Simulation summary

When Mn5CrO8 (C2/m, no. 12) is calculated with HSE06, the computed energy gap is 2.4 eV.
We ran r²SCAN on Ba3O (P63/mcm) and found that its variation of reflectance R with polarisation at 633 nm is 6 points, its average interband ε2 from 800 to 2500 nm is 10.3, its volume-normalized absorption cross-section of a small spherical particle in water, averaged over λ = 700–1350 nm is 15.3 μm² per μm³ and its volume-normalized absorption cross-section of a small spherical particle in water, averaged over λ = 400–700 nm is 35.3 μm² per μm³.
When α-BaTi(PO4)2 is calculated with r2SCAN+U, the volume per atom is 14 Å^3/atom.
When rhombohedral DyOF is calculated with a photodiode's simulation (drift-diffusion, with HSE06's gap and AMSET on r2SCAN's bands), the η × f_3dB is 0.00 GHz and the photodiode quantum efficiency (QE) at 213 nm is 0.00 %.
When V2SnC MAX phase (wavelength: 555, thickness: 200) is calculated with GGA-PBEsol, the CIELAB b* is 1, the CIE 1976 a,b chroma is 1, the solar-weighted absorptance of a planar surface is 43 %, the daylight transmittance at a film thickness of 200 nm is 0.00 %, the photon-energy span of the hyperbolic band is 0.00 eV and the variation of reflectance R with polarisation at 555 nm is 9 points.
When YZr3N4 (Cmmm, no. 65) is calculated with r²SCAN, the root mean square Fermi velocity is 8.69 10⁵ m/s, the a-axis plasma energy ħω_p is 6.82 eV, the ħω_p,b is 6.63 eV and the c-axis plasma frequency is 6.60 eV.
When a (511)-oriented surface of GaTa4Te4Se4 (F-43m, no. 216) is calculated with r2SCAN+rVV10, the surface energy is 0.6 J m⁻².
When the (210) surface of Cd4MnTe5 (I-4) is calculated with r²SCAN, the ionization potential (IP) is 5.5 eV.
We ran r2SCAN+U on delafossite CuGaO2 (R-3m) and found that its maximum phonon frequency ω_max at the Gamma point (no NAC) is 722 cm⁻¹, its fraction of the total IR intensity in the strongest line is 65 %, its maximum IR mode intensity is 1365 km/mol per formula unit, its total integrated infrared absorption intensity per unit volume is 47.78 km/mol per Å³ and its position of the strongest IR band is 385 cm⁻¹. In the lab, it shows a highest zone-centre phonon of 729 cm⁻¹ (rhombohedral delafossite, Raman spectroscopy).
When YPS (Pnma, no. 62) is calculated with r²SCAN, the ΔEf is -1.8 eV per atom.
We ran r²SCAN on Suzuki phase Na6CdCl8 and found that its ρ_calc is 2.51 g/cm³, its energy relative to competing phases is -6 meV atom⁻¹ and its atomisation energy per atom is 3.15 eV per atom.
When AgRhTe4 (P21/c, no. 14) is calculated with Meep, on r2SCAN, the ER of the wire-grid polarizer (WGP) at 193 nm is 19.1 dB and the wire-grid transmission for the passed polarisation at 193 nm is 28 %.
We ran r2SCAN+rVV10 on a (21-31)-oriented surface of Pb4Zr3TeO13 (R3m, no. 160) (remark: may be polar) and found that its surface energy is 1.3 J m⁻².
We ran r²SCAN on ordered HgSn0.5Si0.5P2 (I-4, no. 82) and found that its maximum directional lattice thermal conductivity at 300 K from the Boltzmann transport equation with r2SCAN is 2.04 W/m-K.
We ran r²SCAN on YPd (Cmcm, no. 63) and found that its phonon-limited resistivity at 300 K along the most conductive direction (r2SCAN) is 10.88 uOhm cm.
We ran r²SCAN on a (210)-oriented surface of NiIr3Si2 (P21/m, no. 11) (non-spin-polarized) and found that its surface energy is 1.9 J m⁻².
When K4Fe2O5 (P21/c, no. 14) is calculated with HSE06, the computed energy gap is 4.3 eV.
When CaCd2Se3 (Imm2, no. 44) is calculated with r2SCAN+rVV10, the B0 is 47 GPa.
We ran r²SCAN on Dy3GaO6 (Cmc21, no. 36) and found that its maximum phonon frequency ω_max at the Gamma point (no NAC) is 677 cm⁻¹, its Raman scattering efficiency of the strongest peak in the 700–1400 cm⁻¹ range is 0.0 10⁻⁹ per cm and steradian and its total Raman scattering efficiency in the 700–1400 cm⁻¹ range (excluding LO modes) is 0.0 10⁻⁹ per cm and steradian.
When Mg2GaSbO6 (R3, no. 146) is calculated with an optimally tuned hybrid with spin-orbit coupling, the computed energy gap is 5.5 eV.
We ran HSE06 on CaHf5O11 (Cmcm, no. 63) and found that its computed direct band gap is 5.91 eV and its computed electronic band gap Eg with SOC included is 5.73 eV.
When CaZn2O3 (Cmc21, no. 36) is calculated with r²SCAN, the ρ_calc is 4.54 g/cm³, the energy relative to competing phases is 44 meV atom⁻¹ and the atomisation energy per atom is 4.36 eV per atom.
When LaPtIn4 (Cmcm, no. 63) is calculated with r²SCAN, the shear modulus μ is 33 GPa and the modulus of elasticity in tension is 86 GPa.
We ran r2SCAN+U+rVV10 on Ti8O13 (P-1, no. 2) and found that its site magnetic moment (max.) is 0.68 μB, its net magnetization is 0.31 T and its lowest energy among non-FM spin configurations, referenced to FM is 2 meV per magnetic atom.
When a (010)-oriented surface of Sc3Zr2N4 (C2/m, no. 12) is calculated with r²SCAN, the E_vac − EF is 2.6 eV.
When pyrochlore Tb2Ge2O7 is calculated with r²SCAN, the volume per atom is 11 Å^3/atom. Measurements on Tb2Ge2O7 (P41212) find a volume of 13.32 Å³/atom (diffraction).
When NdZnSbO (P4/nmm, no. 129) is calculated with HSEsol, the ρ_calc is 7.14 g/cm³ and the energy relative to competing phases is -58 meV atom⁻¹.
When YSc3Ni4 (R-3m, no. 166) is calculated with r²SCAN, the transport spin polarization (negative if minority spins dominate) is 0.00 %, the smallest principal plasma frequency is 4.42 eV, the maximum directional plasma frequency ωp,max is 4.76 eV, the resistivity–MFP product is 11.0 10⁻¹⁶ Ω m², the ρλ along the best axis is 10.6 10⁻¹⁶ Ω m² and the worst-axis ρλ product is 11.8 10⁻¹⁶ Ω m².
We ran r²SCAN on a (110)-oriented surface of Ti3Ga3C (Fd-3m, no. 227) and found that its surface energy is 1.6 J m⁻².
We ran AMSET without the carriers' screening of phonons (r2SCAN's bands fitted to HSE06's, with spin-orbit coupling) on KInTe2 (I4/mcm) and found that its ratio of POP to total scattering rate for electrons in the pristine crystal at T = 600 K is 99 %, its AMSET n-type PF_best/PF_worst at 600 K and the optimal doping for the best axis is 3.3, its n-type PF_max at 600 K (AMSET, best axis) is 14.8 μW/(cm K²), its electrical conductivity at an electron concentration of 10¹⁹ cm⁻³ and 600 K (AMSET) is 52 S/cm and its AMSET carrier mobility at an n-type doping level of 10¹⁹ cm⁻³ and T = 600 K is 32 cm² V⁻¹ s⁻¹.
When orthorhombic ZnSiN2 (Pna21, no. 33) is calculated with r²SCAN, the magnetization M is 0.0 Bohr magnetons per atom.
We ran r²SCAN on Y3PtAg2 (P-3m1, no. 164) and found that its volume per atom is 23 Å^3/atom.